DFT results

- yttrium hafnium germanide YHfGe (P4/nmm, No. 129): optB88-vdW computed band gap 0.0 eV
- calcium aluminum niobium oxide Ca$_{2}$AlNbO$_{6}$ (Fm$\bar{3}$m, No. 225): r2SCAN computed band gap 3.5 eV
- Pb$_{5}$S$_{3}$Se$_{2}$ (R$\bar{3}$m, No. 166): CAM-B3LYP computed band gap 3.2 eV
- Nd2W2O9 (P-1): r2SCANh computed band gap 3.7 eV
- InPSSe3 (P1): SCAN+rVV10 computed band gap 2.1 eV
- P$_{2}$Se (P2$_{1}$/m, No. 11): revM11 computed band gap 4.3 eV
- Au2SiTe3 (Cmc21): HSE06+D3(BJ) computed band gap 1.1 eV
- tin silicide SnSi$_{11}$ (P3m1, No. 156): LDA computed band gap 0.0 eV
- CdO$_{6}$PbTe (P312, No. 149): HSE06 computed band gap 2.3 eV
- Cs-Li-Bi compound CsLi$_{2}$Bi (Pmmn, No. 59): HSE06 computed band gap 0.9 eV
- scandium hafnium nitride ScHf$_{3}$N$_{4}$ (Pm$\bar{3}$m, No. 221): HISS computed band gap 0.0 eV
- Ga$_{2}$MnO$_{2}$S$_{2}$ (C2, No. 5): AM05 (remark: not the ground state) computed band gap 1.1 eV
- lanthanum yttrium tantalum oxide LaYTa$_{2}$O$_{8}$ (P2, No. 3), (001) in-plane biaxial strain of -1.2%: PBEsol computed band gap 4.0 eV
- platinum cobalt oxide PtCoO$_{2}$ (R$\bar{3}$m, No. 166): r2SCAN+SOC computed band gap 0.0 eV; vs experimental value: band gap = 0 eV (delafossite 3R, metallic, no gap)
- Ta-Ru compound TaRu (Pnma, No. 62): HSE06 computed band gap 0.0 eV
- Zr-Al compound ZrAl$_{7}$ (Fm$\bar{3}$m, No. 225): HSEsol computed band gap 0.0 eV